Simulation summary

Task: estimate the PBEsol result for orthorhombic ordered Ge0.75Si0.25O2 (Imm2).
Answer: average volume per atom 9.3 Å3/atom

Q: What does PBEsol give for ZrFe6Si6 (Cmmm)?
A: The N(E) within ~0.4 eV of EF is 1.142 states/eV per atom and the largest local magnetic moment (spin contribution) is 1.273 Bohr magnetons.

Q: What does r2SCAN give for fluorite-type LuH2 (+0.75% biaxial strain in the (110) plane)?
A: The softest optical mode frequency at q = 0 (negative if unstable) is 949.5 cm⁻¹.

Task: estimate the r2SCAN+D3(BJ) result for rock salt LiCl (-2% biaxial strain in the (001) plane) (remark: doubtful; without LO-TO splitting).
Answer: highest Γ-point phonon frequency 333 cm⁻¹
Experimentally, LiCl (Fm-3m) has a highest zone-centre phonon of 201 cm⁻¹ (film, far-infrared transmission).

Task: estimate the r2SCAN result for orthorhombic Co11Ru (Pmm2) (-2% biaxial strain in the (001) plane).
Answer: net spin moment 1.64 μ_B/atom

Task: estimate the LDA result for Ni3Au (R-3m) (+1.5% shear strain between [1-100] and [11-20]).
Answer: net spin moment 0.43 μ_B/atom
As measured, unstrained Ni0.75Au0.25 (alloy, Fm-3m) has a saturation moment per atom of 0.32 μB (quenched solid solution, from saturation magnetisation extrapolated to 0 K).

Q: What does PBEsol give for Cu2InGaO4 (P-3m1) (-2% uniaxial strain along [0001])?
A: The ΔE vs. the undeformed cell is 5.048 meV per atom and the longitudinal stress in uniaxial tension (+) or compression (−) is -6.395 GPa.

Q: What does PBE+U give for monoclinic NbEuNa5As4 (Cc)?
A: The average volume per atom is 27.2 Å3/atom.